Formula	Space group	System	Functional	Remark	Result	expt.
iron	I4/mmm, no. 139	+2.4% uniaxial deformation along [001], cell otherwise fixed	EAM (force field)	-	highest zone-centre vibration of the computed cell 242.4 cm⁻¹	-
NaLiTaNbO₆	C2, no. 5	+2% (100) biaxial strain, out-of-plane dimension fixed	PBE	-	hole mass (harmonic mean over directions) 2.215 m_e; energy relative to the unstrained cell 4.648 meV/atom; mean in-plane stress, positive in tension 3.037 GPa	-
TaTiSi	P3₂12, no. 153	-	PBE	-	volume 16.1 Å³ per atom	-
Ga₇Te₁₀	R32, no. 155	uniaxial strain ε = +1.2% along [11̄00]	r2SCAN	-	energy relative to the unstrained cell 0.417 meV/atom; uniaxial stress, positive in tension 0.377 GPa	-
Ge₃Si₃N₈	Pm, no. 6	(010) biaxial strain, ε = -2%	PBE+D3	-	hole mass (harmonic mean over directions) 1.083 m_e	-
LiBO2	P21/c	-2.25% uniaxial strain along [001]	revTPSS	-	energy relative to the unstrained cell 2.209 meV/atom; uniaxial stress, positive in tension -0.337 GPa	-
B1 strontium sulfide	-	uniaxial strain ε = +1% along [001]	PBEsol+D3(BJ)	-	volume 25.8 Å³ per atom	unstrained SrS (Fm-3m): volume 27.26 Å³/atom (diffraction)
Al₇InN₄P₄	Cm, no. 8	+3% (010) biaxial strain, out-of-plane dimension fixed	PET-MAD-S 1.6 (machine-learned potential)	-	energy relative to the unstrained cell 25.34 meV/atom; mean in-plane stress, positive in tension 8.239 GPa	-
Cs2NaBiCl6	P4/mmm	at 8 GPa	HSE06@PBE	-	theoretical smallest direct gap 2.663 eV	-
YB3O6	Ibam	-1.2% biaxial strain in the (100) plane	r2SCAN	-	hole mass (harmonic mean over directions) 2.357 m_e; energy relative to the unstrained cell 3.840 meV/atom; mean in-plane stress, positive in tension -5.365 GPa	-
Co₂Pd	P3̄m1, no. 164	-3% (0001) biaxial strain, out-of-plane dimension fixed	MEAM (force field)	-	energy relative to the unstrained cell 39.04 meV/atom; mean in-plane stress, positive in tension -18.33 GPa	-
BaAl₂TiO₆	P4/mmm, no. 123	-	rigid-ion Morse (force field)	-	volume 10.7 Å³ per atom	-
TlNaNiF₄	I4mm, no. 107	-	SevenNet-0 (machine-learned potential)	-	volume 16.2 Å³ per atom	-
Ga2AlSb3	I-4m2	-	PBE	-	bulk modulus 46 GPa	-
AlCu	P1̄, no. 2	-	PW91	-	density of states within about 0.2 eV of the Fermi level 0.215 states/eV per atom	-
Ga₅P₂AsSb₂	Cm, no. 8	-	SevenNet-0 (machine-learned potential)	-	formation energy -0.26 eV per atom	-
ScInGa₂O₆	P3m1, no. 156	(0001) biaxial strain, ε = -0.5%	PET-OMat-S+D3(BJ) (machine-learned potential)	-	energy relative to the unstrained cell 0.679 meV/atom; mean in-plane stress, positive in tension -1.858 GPa	-
CsCl-type iron monoaluminide	-	uniaxial strain ε = +2% along [001]	LDA	-	density of states within about 0.2 eV of the Fermi level 1.105 states/eV per atom; mean Fermi velocity 3.141 10⁵ m/s; spin polarisation near the Fermi level -66.08 %; largest spin moment on one atom 0.696 μB	unstrained FeAl (Pm-3m): ordered moment 0 μB (for Fe)
Ba₂SnTiO₆	P4/mmm, no. 123	(001) biaxial strain, ε = -3%	TPSS	doubtful	hole mass (harmonic mean over directions) 1.361 m_e	-
Mn₂CoNiP₂	Pmn2₁, no. 31	(001) biaxial strain, ε = +4.5%	MACE-MPA-0 (machine-learned potential)	-	volume 12.1 Å³ per atom	-
La₂PbHfO₆	R3̄, no. 148	at 8 gigapascals	PBE	-	theoretical smallest direct gap 2.396 eV	-
Cd₅HgSe₅Te	P3m1, no. 156	-	PET-OMat-S (machine-learned potential)	-	elastic constant C44 12.63 GPa	-
molybdenum ditelluride	-	sheet	r2SCAN	-	lowest optical phonon at the zone centre (negative if imaginary) 117.4 cm⁻¹	-
manganese disulfide	Fd3̄m, no. 227	-	PBEsol	doubtful: the average over energy may be far from the value at the Fermi level itself, and can even change the other way	density of states within about 0.4 eV of the Fermi level 0.407 states/eV per atom	-